Computed values

Ta2O5 (Cm), uniaxially strained by +4.5% along [001], zero transverse strain / PBEsol / directionally averaged hole effective mass (harmonic mean) 2.471 m_e
Re2AgZn (P4/mmm) / PBE / mean density of states in a window of roughly ±0.2 eV centred on EF 0.809 states/eV per atom / mean Fermi speed 5.165 10⁵ m/s
VF2 (P42/mnm) / PET-OMat-S (machine-learned potential) / cell volume per atom 13.2 Å³ per atom [experiment: volume = 12.44 Å³/atom (diffraction)]
β-SiC, uniaxially strained by +1.5% along [110], zero transverse strain / PET-MAD-S 1.6+D3(BJ) (machine-learned potential) / E_strain 3.275 meV atom⁻¹ / axial stress under uniaxial loading (tensile positive) 6.819 GPa